Simulation summary

Calculations on V7Cr [I4/mmm] with optB86b-vdW yield an atomic volume of 12.9 Å³/atom. With PET-MAD-S 1.6 (machine-learned potential), we obtain for Zn2SnGeN4 [Pmn21] (+1.5% biaxial strain in the (010) plane) an atomic volume of 12.6 Å³/atom. With vdW-DF-cx, we obtain for WAs [Pnma] an atomic volume of 16.6 Å³/atom. Calculations on C4S6 [P21/c] (at 6 GPa) with rVV10 yield an atomic volume of 15.3 Å³/atom. Calculations on ScTiGeN [P-3m1] with HSE06 hybrid DFT yield an atomic volume of 13.9 Å³/atom. Calculations on GeSnC [Ima2] with DFT-LDA yield an atomic volume of 17.1 Å³/atom. Calculations on Sr2Pt4SnGeSi2 [P-4m2] (at 4 GPa) with GGA-PBEsol yield an atomic volume of 18.8 Å³/atom. With rVV10, we obtain for Co3Al4 [I4/mmm] (+1.5% biaxial strain in the (001) plane) an atomic volume of 12.9 Å³/atom. Calculations on C16H10ZnN4O2 [P-1] (-1.2% uniaxial strain along [100]) with rVV10 (remark: doubtful: the cell isn't fully relaxed) yield an atomic volume of 9.8 Å³/atom. Calculations on Pd8SbP2 [C2/m] with DFT-LDA yield an atomic volume of 14.8 Å³/atom. With MS0, we obtain for TlFeF6 [R-3] an atomic volume of 14.2 Å³/atom. Calculations on Zr6CuSn [Pm-3] with PET-OMAD-S (machine-learned potential) yield an atomic volume of 20.4 Å³/atom. With PET-OMat-S (machine-learned potential), we obtain for Cd3PbSe2Te2 [Fmm2] an atomic volume of 35.5 Å³/atom. With HSE06 hybrid DFT, we obtain for Mn3S2Te [P63mc] an atomic volume of 25.9 Å³/atom. With rVV10, we obtain for C6H16O4P2 [P-1] an atomic volume of 8.8 Å³/atom. In experiments on C6H16O4P2 (P-1), the volume is 9.21 Å³/atom (294 K, diffraction). Calculations on Ga7NAs6 [R3m] with r2SCAN meta-GGA yield an atomic volume of 21.1 Å³/atom.